Ga<sub>2</sub>ScF<sub>9</sub> (P-3m1) | PET-MAD-S 1.6 (machine-learned potential) | enthalpy of formation -3.4 eV/atom
NbTaC (Pmc2<sub>1</sub>) | PBEsol | electronic density of states near the Fermi level (within about 0.4 eV) 0.353 states/eV per atom | VRH shear modulus G 142.0 GPa | Young's modulus E in the Hill approximation 360.1 GPa | maximum zone-centre phonon frequency ω<sub>max</sub> of the modelled cell 693.5 cm⁻¹ | enthalpy of mixing ΔH<sub>mix</sub> from the Pnma end members Nb<sub>2</sub>C and Ta<sub>2</sub>C -2.160 meV per atom | Voigt-Reuss-Hill Poisson ratio ν<sub>VRH</sub> 0.268
NiCoLaP<sub>2</sub>, (100) thin film, slab thickness of about 8 Å | r2SCAN | magnetic moment 0.1 μB/atom
B2 RuTi (Pm-3m), Rh replacing Ti (Rh<sub>Ti</sub>), 1 of 16 replaced | r²SCAN+SOC | substitutional energy 2.7 eV
Ni<sub>2</sub>PtFe (I4/mmm) | HSE06 | electronic density of states near the Fermi level (within about 0.4 eV) 0.308 states/eV per atom | spin polarization ratio near the Fermi energy -35.13 % | maximum local spin moment 3.537 μ_B
CoNi (P-3m1) | LDA | magnetic moment 1.2 μB/atom [expt.: CoNi (alloy, Fm-3m): saturation moment per atom 1.235 μB (magnetic induction)]
WPd12 (Im-3), neutral C interstitial, 26-atom cell, W-rich | r²SCAN+SOC (remark: doubtful: it includes the strain energy of another functional's geometry) | formation enthalpy 1.0 eV
Zn<sub>2</sub>CaRb<sub>2</sub>Se<sub>4</sub> (C2/m) | SevenNet-l3i5 (machine-learned potential) (remark: without LO-TO splitting) | highest optical phonon frequency at Γ 225 cm⁻¹
Ir<sub>2</sub>Mo<sub>5</sub>Nb (P-4m2) | r2SCAN | length of lattice vector a 4.994 angstrom | cell parameter along the c axis 5.001 angstrom
MoBaF<sub>6</sub> (R-3), Cr replacing Mo (Cr<sub>Mo</sub>), 1 of 4 replaced | vdW-DF | electronic density of states near the Fermi level (within about 0.4 eV) 0.494 states/eV per atom | spin polarization ratio near the Fermi energy 99.96 % | total spin moment m<sub>s</sub> of the cell 8 μ_B | maximum local spin moment 2.426 μ_B
ZnHgMgS<sub>3</sub> (P3m1), neutral Zn-site vacancy (V<sub>Zn</sub>) (site 2 of 2), 48-atom supercell, referenced to the pure elements | MS-PBEl (remark: doubtful: it includes the strain energy of another functional's geometry) | formation enthalpy 3.7 eV
AgPd<sub>3</sub>La<sub>2</sub>P<sub>4</sub> (P-4m2), neutral antisite Pd on the Ag sublattice (Pd<sub>Ag</sub>), 40-atom supercell, referenced to the pure elements | r²SCAN+SOC | formation enthalpy -1.0 eV
CoCu5Al4 (C2/m), (010) surface, 5.9 Å film | PET-OMat-S (machine-learned potential) | surface energy 1.3 J/m2
GaPdNb(1 1 0) (I4mm), 12.3 Å thick | TM | electronic density of states near the Fermi level (within about 0.2 eV) 0.580 states/eV per atom
H2Ti6O13 (C2/m), neutral Ti vacancy (site 2 of 3), 42-atom cell, from the pure elements | GAM (remark: doubtful: it includes the strain energy of another functional's geometry) | formation enthalpy 13.7 eV
ZrHfS<sub>2</sub>Te<sub>2</sub>, neutral Zr-site vacancy (V<sub>Zr</sub>) in a sheet, supercell size: 36 atoms | PBEsol (remark: doubtful: the moment doesn't fit the electron count, so bands are partly filled on this k-mesh) | total spin moment m<sub>s</sub> of the cell 1.486 μ_B | maximum local spin moment 0.255 μ_B
Zn<sub>6</sub>CuIr (Pmm2), Hg replacing Zn (Hg<sub>Zn</sub>) (site 1 of 4), 1 of 24 replaced | HSE06 | electronic density of states near the Fermi level (within about 0.4 eV) 0.241 states/eV per atom
MgZn4Se5 (I-4), neutral Se interstitial, 30-atom cell, from the pure elements | PBEsol | formation enthalpy 1.7 eV
platinum ditelluride (P6<sub>3</sub>mc) | r²SCAN+rVV10 | electronic density of states near the Fermi level (within about 0.2 eV) 0.315 states/eV per atom
Ir<sub>6</sub>CrMn (P-6m2) | r2SCAN | magnetic moment 0.4 μB/atom
NbW3Se8 (Pmm2), As substituting for Se (site 2 of 4), 1 in 16 | GFN1-xTB (tight binding) | electronic density of states near the Fermi level (within about 0.4 eV) 0.492 states/eV per atom
Ba<sub>4</sub>GeP (Fddd), neutral Ge-site vacancy (V<sub>Ge</sub>), supercell size: 24 atoms | PBEsol | avg. 1NN radial relaxation around the defect (+ outward, − inward) 0.114 angstrom | displacement d<sub>max</sub> of the most displaced host atom 0.124 angstrom
Al<sub>2</sub>Zn<sub>3</sub>Se<sub>6</sub> (R3) | LDA (remark: doubtful: it includes the strain energy of another functional's geometry) | enthalpy of formation -0.7 eV/atom
Al<sub>9</sub>Y<sub>2</sub>Ca (R-3m) | vdW-DF2 | electronic density of states near the Fermi level (within about 0.4 eV) 0.467 states/eV per atom
HgCd<sub>3</sub>S<sub>2</sub>Se<sub>2</sub>(11-20) (R3m), 8.4 Å thick | HSE12 | calculated bandgap energy 2.4 eV
IrSc<sub>2</sub>Lu<sub>4</sub>O<sub>12</sub> (P1) | HSE06 | calculated bandgap energy 2.0 eV
Ti₂WMoS₈ (Pmm2) | r²SCAN+D3(BJ) | electronic density of states near the Fermi level (within about 0.4 eV) 0.501 states/eV per atom
Y4Ga2O (I4/mmm) | PBEsol | bulk elastic modulus 78 GPa
AgNCO (P2<sub>1</sub>/m), As replacing O (As<sub>O</sub>), 1 of 8 replaced | r²SCAN+D3(BJ) | substitutional energy 1.8 eV
In<sub>2</sub>FeTi<sub>6</sub> (P-62m), neutral antisite Fe on the In sublattice (Fe<sub>In</sub>), 27-atom supercell, referenced to the pure elements | SevenNet-0 (machine-learned potential) | formation enthalpy 0.0 eV
SnAuBa (Imm2) | PBEsol (remark: without LO-TO splitting) | highest optical phonon frequency at Γ 139 cm⁻¹
AlNb<sub>5</sub> (C2/m), Ga replacing Al (Ga<sub>Al</sub>), 1 of 4 replaced | optB88-vdW | electronic density of states near the Fermi level (within about 0.4 eV) 0.937 states/eV per atom